{"formula": "AgRuO(PO4)", "sg": "Pnna", "xc": "r2SCAN+rVV10", "largest local moment [Bohr magnetons]": 1.04, "saturation magnetic polarisation Js [T]": 0.00}
{"formula": "Mg2VSe4F", "sg": "P6_3/mmc", "xc": "r2SCAN+rVV10", "largest local moment [Bohr magnetons]": 1.23, "saturation magnetic polarisation Js [T]": 0.00, "abs(P(EF)) [%]": 0.00, "energy change from FM to the most stable non-FM ordering [meV per magnetic atom]": -4}
{"formula": "chalcopyrite magnesium silicon nitride", "xc": "r2SCAN meta-GGA", "bulk elastic modulus [GPa]": 188, "experiment": "MgSiN2 (Pna21): bulk modulus = 184 GPa (powder)"}
{"formula": "La2Cu2O5 (lanthanum copper oxide)", "sg": "Pbam", "xc": "r2SCAN+U, by a search for non-collinear orders", "total magnetic moment allowing for noncollinear order [μB per formula unit]": 0.00}
{"formula": "YRu3P4 (yttrium ruthenium phosphide)", "sg": "Cmcm", "xc": "r2SCAN+rVV10", "formation energy per atom [eV per atom]": -0.6}
{"formula": "Ti3CrC4 (titanium chromium carbide)", "sg": "I4/mmm", "xc": "r2SCAN meta-GGA", "formation energy per atom [eV per atom]": -0.7}
{"formula": "KMn2H5", "sg": "Cmmm", "xc": "HSE06 hybrid DFT", "theoretical smallest direct gap [eV]": 1.57}
{"formula": "ZnAl2SnO5 (zinc aluminum tin oxide)", "sg": "P2_1", "xc": "r2SCAN+rVV10", "calculated density [g/cc]": 4.34, "decomposition energy (negative if stable) [meV/atom]": 195, "atomisation energy per atom [eV per atom]": 5.41}